Calculations on CdAlSbSe (R3m) with r2SCANh yield a theoretical E_gap of 1.38 eV.
With r²SCAN, we obtain for MnFe6Si (Cmmm) a mean atomic volume of 11.6 Å³ per atom.
With r2SCAN+U, we obtain for the (101) surface of CaWO4 (I41/a) an E_surf of 0.70 J m-2.
With r²SCAN, we obtain for MnSn2O6 (P42/mnm) a mean atomic volume of 11.1 Å³ per atom.
Calculations on Hg2SiO4 (Pbcn) with r2SCAN, of the electrons alone, at long wavelengths yield a linear birefringence of 0.182 and an optical refractive index of 1.947. In the lab, Hg2SiO4 (phase not stated) shows a refractive index of 1.89 (at 589 nm, middle principal value).
Calculations on indium metaphosphate (Cc) with HSE06 yield a theoretical smallest direct band-gap energy Eg,dir of 6.67 eV.
Calculations on Ti3MoIr2(21-32) surface (P-3m1) with r²SCAN yield an E_surf of 3.00 J m-2.
Calculations on the (001) surface of Ti11Se4 (C2/m) with RPBE yield an oxygen adsorption energy calculated with the RPBE functional of -3.387 eV.
Calculations on SrTi2O5 (Pmmn) with G0W0 from r2SCAN (with r2SCAN's spin-orbit coupling added) yield a theoretical smallest direct gap from G0W0 with spin-orbit coupling of 5.61 eV and a theoretical difference between the direct and fundamental band gaps (G0W0+SOC) of 0.00 eV.
Calculations on rubidium aluminate (Fd-3m) with r²SCAN yield a mean atomic volume of 16.1 Å³ per atom. When RbAlO2 (Fd-3m) is measured, the volume is 15.47 Å³/atom (diffraction).
With HSE06, we obtain for Er2Sn2O7 (Fd-3m) (remark: without spin-orbit coupling) a smallest HSE06 direct gap between the first and second conduction bands near the band edge (up to 5 eV) of 1.88 eV.
With r²SCAN, we obtain for YGaGe (P63/mmc) a formation energy from the elements of -0.69 eV atom⁻¹.